First-principles data

formula; space group; case; experiment; method; remark; result
Hg3ZnSeTe3; Pm; -; -; PBEsol; -; energy of formation -0.21 eV/atom
Cr2Co; Fd-3m; -1.5% biaxial strain in the (111) plane; -; PBEsol; -; volume 10.9 Å³/atom
LuAuSTe; R-3m; -; -; r2SCAN+D3(BJ); doubtful: the gap is so narrow that the bands may be inverted; mean electron mass 0.04 m_e
Ba2SrSO6; Fm-3m; -; -; r2SCAN; without LO-TO splitting; top optical phonon 746 cm-1
SnSe2; I4/mcm; -; -; PBEsol; -; lowest optical phonon at the zone centre (negative if imaginary) -59.54 cm⁻¹
ScInN2; R-3m; -; -; PET-OMAD-S (machine-learned potential); -; bulk modulus 178 GPa
rhombohedral arsenic telluride; -; -1.5% uniaxial strain along [0001]; unstrained As2Te3 (monoclinic, C2/m): band gap = 1.0 eV (0 K); r2SCAN+D3(BJ); -; computed smallest direct gap 0.212 eV
CsZnSb; P-6m2; -; -; HSE06; -; volume 37.0 Å³/atom
BaNb2O6 (barium metaniobate); P4/mmm; -; BaNb2O6 (P21/c): volume = 13.86 Å³/atom (diffraction); r2SCAN; -; volume 14.2 Å³/atom
LiMn3S4F2; P-3m1; +2% uniaxial strain along [11-20], other dimensions held; -; r2SCAN+rVV10; -; "density of states within about 0.2 eV of the Fermi level 0.264 states/eV per atom; spin polarisation near the Fermi level 97.02 %; largest spin moment on one atom 4.158 μB; energy relative to the unstrained cell 2.298 meV/atom; uniaxial stress, positive in tension 2.291 GPa"
MgMnC2O6; R-3; -1% biaxial strain in the (10-10) plane; -; r2SCAN; -; "largest spin moment on one atom 4.438 μB; energy relative to the unstrained cell 1.265 meV/atom; mean in-plane stress, positive in tension -2.109 GPa"
La2P; I41/amd; -; -; HSE06; -; computed band gap 0.00 eV
Cd3PbS4; Pm-3m; -; -; HSE06; -; energy of formation -0.57 eV/atom
PtGeS; P213; -; -; PBEsol; doubtful; mean electron mass 1.90 m_e
BaPt2Zn2; I4/mmm; +2.25% shear strain between [100] and [001]; -; PBEsol; without LO-TO splitting; top optical phonon 174 cm-1
AgCu5; P4/mmm; -; -; EAM (force field); without LO-TO splitting; top optical phonon 250 cm-1
Sr5Mg; P4/mmm; -; -; PET-OMat-S (machine-learned potential); -; energy of formation -0.01 eV/atom
NiCuAl2; P3m1; -; -; PBEsol; -; bulk modulus 124 GPa
Ti3Pt4; I4/mmm; -; -; r2SCAN; -; lowest optical phonon at the zone centre (negative if imaginary) 62.80 cm⁻¹
Rb2SrCd2S4; C2/m; +1% biaxial strain in the (001) plane; -; PET-OMAD-S (machine-learned potential); -; "energy relative to the unstrained cell 1.041 meV/atom; mean in-plane stress, positive in tension 0.594 GPa"
Hf3ZrC2N2; P-6m2; -; -; HSE06; -; computed band gap 0.00 eV
PbCdSSe; P63mc; -; -; LDA; without LO-TO splitting; top optical phonon 287 cm-1
Cd3HgZn3S7; R3m; -; -; LDA; -; volume 21.9 Å³/atom
ZnIn4As4S; R3m; -; -; r2SCAN; -; energy of formation -0.45 eV/atom